Computed values

At the r²SCAN+U+rVV10 level, LiTl₂VCl₆ (P3̄m1) shows a volume of 24.0 Å³ per atom. According to HSE06, CuAl₃TaN₅ (R3m) has a volume of 11.2 Å³ per atom. According to r²SCAN+D4, Si3H3OBr7·H2O (P1) (no spin) has a volume of 23.8 Å³ per atom. According to PBE, Ni3CuN (Pm-3m) has a volume of 10.5 Å³ per atom. According to r2SCAN, Na6Mn5Te8 (C2) has a volume of 30.6 Å³ per atom. According to r2SCAN, Ti₃Nb₆Se (Cmcm) has a volume of 17.5 Å³ per atom. At the r²SCAN+rVV10 level, Ba2RhIrN2 (P-3m1) shows a volume of 25.6 Å³ per atom. At the r²SCAN+rVV10 level, Pb(OH)₂ (Pmn2₁) shows a volume of 12.1 Å³ per atom. According to r²SCAN+rVV10, Cs₂BiInI₆ (Fm3̄m) has a volume of 48.0 Å³ per atom. According to PBE, LaPt2Sn2 (P4/nmm) has a volume of 23.2 Å³ per atom. At the r²SCAN+rVV10 level, MnTa₃S₆ (P6₃22) shows a volume of 18.0 Å³ per atom. According to r2SCAN, Pb(AsF6)F3 (C2/c) has a volume of 15.0 Å³ per atom. According to r2SCAN, MnHgSn (P4/nmm) has a volume of 21.8 Å³ per atom. At the PBE level, RbCu2TaSe4 (Ama2) shows a volume of 28.1 Å³ per atom. Measurements on it find a volume of 26.66 Å³/atom (diffraction). According to r2SCAN, NaAlS₂ (I4̄2d) has a volume of 22.5 Å³ per atom. At the r²SCAN+U level, MnTiO₂F₂ (Pmmm) shows a volume of 11.7 Å³ per atom. At the r2SCAN level, Er₃OsSi₂ (P6₃/mcm) shows a volume of 22.7 Å³ per atom. According to r²SCAN+rVV10, SiP2 (Pmc21) has a volume of 21.3 Å³ per atom. In experiments on SiP2 (Pa-3), the volume is 15.28 Å³/atom (diffraction). According to PBE, Mn2Ge (P-3m1) has a volume of 12.3 Å³ per atom. According to r²SCAN0, TlMgScF₆ (F4̄3m) has a volume of 14.6 Å³ per atom. According to r²SCAN+U, Ni(ClO2)2Cl2 (C2/m) has a volume of 19.2 Å³ per atom. At the r²SCAN+U level, CaLuCrO4 (Pc) shows a volume of 12.1 Å³ per atom. At the r2SCAN level, NaTa₃O₆ (Immm) shows a volume of 11.8 Å³ per atom. According to HSEsol, Cs₂ZnBr₄ (Pnma) has a volume of 37.6 Å³ per atom. Experimentally, it has a volume of 38.24 Å³/atom (diffraction). At the r²SCAN+U level, MnInCl3 (Pm-3m) shows a volume of 25.4 Å³ per atom. According to r2SCAN, Ca₄N₃ (I4̄3d) has a volume of 15.4 Å³ per atom. At the r²SCAN+rVV10 level, ScSeI (P4/nmm) shows a volume of 29.3 Å³ per atom. According to r²SCAN+rVV10, Tl2SnTe5 (I4/mcm) has a volume of 33.4 Å³ per atom. According to r2SCAN, PdTl6Pb (I4/m) has a volume of 28.3 Å³ per atom. According to r²SCAN+rVV10, CsLuHf₂O₆ (Cmcm) has a volume of 17.3 Å³ per atom. At the r2SCAN level, Cu₃MnFeS₄ (I4̄2m) shows a volume of 17.3 Å³ per atom. According to r²SCAN+U+rVV10, FeWCl₅ (C2/m) has a volume of 23.6 Å³ per atom. Experimentally, FeWCl5 (C2/c) has a volume of 22.21 Å³/atom (298 K, diffraction).